With HSE, we obtain for the (001) surface of ZrTiO4 [P2/c] (5.1 Å film) a computed band gap E_g of 4.22 eV. Experimentally, bulk ZrTiO4 (alloy, Pbcn) has a band gap of 3.65 eV (diffuse reflectance at room temperature).